NiCu3 (I4/mmm), under uniaxial strain of -1% in the [100] direction by PBEsol -> ⟨vF⟩ 5.578 10⁵ m/s, E_strained − E_unstrained 0.385 meV atom⁻¹, longitudinal stress in uniaxial tension (+) or compression (−) -1.000 GPa
MnTe (P6_3/mmc), +3.6% equibiaxial strain in (0001) by PBE -> ⟨vF⟩ 2.942 10⁵ m/s, largest atomic spin magnetic moment 3.814 μ_B [expt.: MnTe (P63/mmc): ordered moment 4.62 μB (for Mn, at 2 K, by neutron diffraction, on a single crystal)]
MgCdTe2 (R-3m) by LDA -> ⟨vF⟩ 4.270 10⁵ m/s
Co3Mn (P4/mmm), -1% equibiaxial strain in (001) by PBEsol -> ⟨vF⟩ 2.191 10⁵ m/s, degree of spin polarisation around EF -25.46 %, largest atomic spin magnetic moment 2.933 μ_B, E_strained − E_unstrained 1.344 meV atom⁻¹, average in-plane stress (σxx + σyy)/2 (tensile > 0) -1.971 GPa [expt.: unstrained Co0.75Mn0.25 (alloy, Fm-3m): ordered moment 0.6 μB (for Co, average moment)]
Au (Im-3m) by PBEsol -> ⟨vF⟩ 14.02 10⁵ m/s, elastic stiffness coefficient c11 166.4 GPa, elastic stiffness coefficient c12 176.4 GPa, elastic stiffness coefficient c44 70.98 GPa
TlP (Pm-3m) by r2SCAN (remark: doubtful) -> ⟨vF⟩ 9.093 10⁵ m/s
ZrCu (Pm-3m), +2% equibiaxial strain in (111) by PBE -> ⟨vF⟩ 2.891 10⁵ m/s
HfZrN2 (P-6m2) by r2SCAN+rVV10 (remark: doubtful) -> ⟨vF⟩ 4.854 10⁵ m/s
LiRuZn2 (Fm-3m), on the lattice of ScRuZn2 by PBE -> ⟨vF⟩ 4.265 10⁵ m/s
TiNbRu2 (Fm-3m) by PBE -> ⟨vF⟩ 3.255 10⁵ m/s, VRH shear modulus G 67.84 GPa, Young's modulus E in the Hill approximation 185.0 GPa, elastic stiffness coefficient c11 297.0 GPa, elastic stiffness coefficient c12 190.0 GPa, elastic stiffness coefficient c44 79.50 GPa
alpha-La by LDA (remark: doubtful) -> ⟨vF⟩ 2.490 10⁵ m/s
TiHfN2 (P-6m2) by LAK (remark: doubtful) -> ⟨vF⟩ 4.187 10⁵ m/s
WC-type VN by PW91+SOC -> ⟨vF⟩ 2.389 10⁵ m/s
CdSiSb2 (P4/mmm) by rSCAN (remark: doubtful) -> ⟨vF⟩ 9.691 10⁵ m/s
TiN (P63/mmc), on the lattice of ZrN by r2SCAN (remark: doubtful) -> ⟨vF⟩ 2.815 10⁵ m/s
AgNiCu2 (P4mm), on the lattice of CoNiCu2 by RPBE -> ⟨vF⟩ 6.034 10⁵ m/s
rock-salt EuTe (Fm-3m) by PBE -> ⟨vF⟩ 1.437 10⁵ m/s, VRH shear modulus G 23.71 GPa, Young's modulus E in the Hill approximation 57.76 GPa, elastic stiffness coefficient c11 91.86 GPa, elastic stiffness coefficient c12 5.31 GPa, elastic stiffness coefficient c44 15.47 GPa [expt.: C11 93.6 GPa (single crystal, 77.6 K, ultrasonic velocities), C12 6.7 GPa (77.6 K), C44 16.3 GPa (single crystal, 77.6 K, ultrasonic velocities)]
NiMnS2 (R-3m) by r2SCAN -> ⟨vF⟩ 3.961 10⁵ m/s, largest atomic spin magnetic moment 4.051 μ_B
InBSb2 (R3m), at 1.5 GPa by AM05 (remark: doubtful) -> ⟨vF⟩ 4.726 10⁵ m/s
C1b CoMnSb by PBEsol -> ⟨vF⟩ 2.424 10⁵ m/s, largest atomic spin magnetic moment 3.203 μ_B
VAs (P63/mmc) by PBE (remark: doubtful) -> ⟨vF⟩ 2.062 10⁵ m/s
ZnSiSb2 (P4/mmm), same cell size and shape as ZnSiBi2 by PBE+SOC (remark: doubtful) -> ⟨vF⟩ 8.544 10⁵ m/s
YCl (R-3m) by r2SCAN+rVV10 -> ⟨vF⟩ 0.973 10⁵ m/s
SnSb (P4/mmm) by WC (remark: doubtful) -> ⟨vF⟩ 11.68 10⁵ m/s